{"formula": "defect chalcopyrite Ga2MnSe4", "measured": "ordered moment = 4.8 μB (for Mn, neutron powder diffraction at 4.2 and 3 K)", "xc": "r²SCAN+rVV10", "highest magnetic moment on any atom [μB]": 4.27, "magnetic polarization J [T]": 0.00, "energy by which FM order is favored over the best competing order [meV per magnetic atom]": -9}
{"formula": "Mo2O5", "sg": "I-4", "xc": "HSE06 hybrid DFT", "highest magnetic moment on any atom [μB]": 0.70, "magnetic polarization J [T]": 0.05}
{"formula": "rhombohedral Fe3O8", "sg": "No. 166", "xc": "r²SCAN+U", "highest magnetic moment on any atom [μB]": 3.86, "magnetic polarization J [T]": 0.00, "absolute spin polarisation at the Fermi level [%]": 0.00, "energy by which FM order is favored over the best competing order [meV per magnetic atom]": -168}
{"formula": "hexagonal Ga2CoZr6", "sg": "No. 189", "xc": "r2SCAN meta-GGA", "highest magnetic moment on any atom [μB]": 0.14, "magnetic polarization J [T]": 0.10, "absolute spin polarisation at the Fermi level [%]": 11, "energy by which FM order is favored over the best competing order [meV per magnetic atom]": 5}
{"formula": "Fe6Ti4O15", "sg": "P-1", "xc": "r²SCAN+U", "remark": "the magnetic order is undecided", "highest magnetic moment on any atom [μB]": 3.92, "magnetic polarization J [T]": 0.71, "energy by which FM order is favored over the best competing order [meV per magnetic atom]": -50}
{"formula": "YbPd", "sg": "Pm-3m", "xc": "r2SCAN meta-GGA", "remark": "the magnetic order is undecided", "highest magnetic moment on any atom [μB]": 0.30, "magnetic polarization J [T]": 0.00, "absolute spin polarisation at the Fermi level [%]": 0.00, "energy by which FM order is favored over the best competing order [meV per magnetic atom]": -4}
{"formula": "cubic USi3", "sg": "No. 221", "xc": "r2SCAN meta-GGA", "highest magnetic moment on any atom [μB]": 1.07, "magnetic polarization J [T]": 0.00, "absolute spin polarisation at the Fermi level [%]": 0.00, "energy by which FM order is favored over the best competing order [meV per magnetic atom]": -34}
{"formula": "YCrTeO6", "sg": "P-31c", "xc": "r²SCAN+U", "highest magnetic moment on any atom [μB]": 2.42, "magnetic polarization J [T]": 0.00, "energy by which FM order is favored over the best competing order [meV per magnetic atom]": -5}
{"formula": "tetragonal Ga8RuU2", "sg": "No. 123", "xc": "r2SCAN meta-GGA", "highest magnetic moment on any atom [μB]": 2.21, "magnetic polarization J [T]": 0.00, "absolute spin polarisation at the Fermi level [%]": 0.00, "energy by which FM order is favored over the best competing order [meV per magnetic atom]": -117}
{"formula": "tetragonal Fe3Mn2Ge", "sg": "No. 141", "xc": "r2SCAN meta-GGA", "highest magnetic moment on any atom [μB]": 3.20, "magnetic polarization J [T]": 0.00, "absolute spin polarisation at the Fermi level [%]": 0.00, "energy by which FM order is favored over the best competing order [meV per magnetic atom]": -13}
{"formula": "monoclinic Ga3Fe14Tb2C2", "sg": "No. 12", "xc": "r2SCAN meta-GGA", "remark": "4f moments left out", "highest magnetic moment on any atom [μB]": 2.85, "magnetic polarization J [T]": 1.43, "absolute spin polarisation at the Fermi level [%]": 0.00, "energy by which FM order is favored over the best competing order [meV per magnetic atom]": 46}
{"formula": "tetragonal Bi2Fe", "sg": "No. 140", "xc": "r2SCAN meta-GGA", "highest magnetic moment on any atom [μB]": 2.98, "magnetic polarization J [T]": 0.00, "absolute spin polarisation at the Fermi level [%]": 0.00, "energy by which FM order is favored over the best competing order [meV per magnetic atom]": -16}